DFT results

[PBE] TiPt3Si3Ge [Pm], -2% uniaxial strain along [010]: atomic volume = 15.9 Å3/atom
[TPSS] zinc-blende cadmium sulphide: atomic volume = 26.2 Å3/atom; vs measured: volume = 24.81 Å³/atom (diffraction)